DFT results

gamma''-FeN | PBEsol | near-Fermi-level density of states (DOS, window half-width ≈ 0.2 eV) 0.645 states/eV per atom | average Fermi velocity 3.708 10⁵ m/s | isotropic shear modulus μ (Hill approximation) 77.98 GPa | modulus of elasticity (Hill average) 215.4 GPa | elastic constant C$_{11}$ 364.4 GPa | elastic constant C$_{12}$ 270.5 GPa
In$_{2}$GaP$_{2}$As (space group I-4m2) | PET-MAD-S 1.6 (machine-learned potential) | mean atomic volume 24.6 A^3/atom
antifluorite Rb$_{2}$S (space group Fm-3m), +2.25% uniaxial deformation along [001] | PBEsol (remark: doubtful) | direction-averaged hole mass m$_{h}$ (harmonic mean) 2.448 m_0
TiSi2C3 (space group P3m1) | PET-OMat-S (machine-learned potential) | mean atomic volume 11.4 A^3/atom
hexagonal TaB$_{2}$ | PBEsol | near-Fermi-level density of states (DOS, window half-width ≈ 0.4 eV) 0.320 states/eV per atom | isotropic shear modulus μ (Hill approximation) 213.2 GPa | modulus of elasticity (Hill average) 523.3 GPa | elastic constant C$_{11}$ 628.5 GPa | elastic constant C$_{12}$ 147.4 GPa | elastic constant C$_{13}$ 212.3 GPa; vs measured: shear modulus 228 GPa (powder), Young's modulus 478 GPa (ceramic, 298 K, extrapolated to zero porosity)
SrGaGeH (space group P3m1) | LAK (remark: doubtful) | effective mass of electrons 0.27 m_0
ordered Mg$_{0.5}$Zn$_{0.5}$O (space group P4/mmm) | PBE+D3(BJ) | mean atomic volume 9.7 A^3/atom
Ti$_{2}$NbAl$_{5}$ (space group P4/mmm) | PBEsol | elastic constant C$_{33}$ 219.2 GPa | elastic constant C$_{44}$ 101.6 GPa | Poisson's ratio (Hill) 0.227 | longitudinal sound speed in the polycrystalline material 7.378 km/s | transverse elastic wave velocity in the polycrystal 4.383 km/s | Θ$_{D}$ (elastic) 576.5 K
InAl$_{2}$As$_{3}$ (space group P3m1) | r2SCAN | formation energy -0.53 eV atom⁻¹
rock-salt LiCl (space group Fm-3m), -3% (110) biaxial strain | LDA | energy relative to the unstrained structure 8.270 meV per atom | mean in-plane stress (negative in compression) -3.004 GPa
half-Heusler LiZnAs (space group F-43m) | LAK | mean atomic volume 17.9 A^3/atom
ScLiGe (space group P6$_{3}$mc) | SevenNet-l3i5 (machine-learned potential) (remark: doubtful) | lowest ω$_{opt}$(Γ) (< 0 if imaginary) 67.66 cm^-1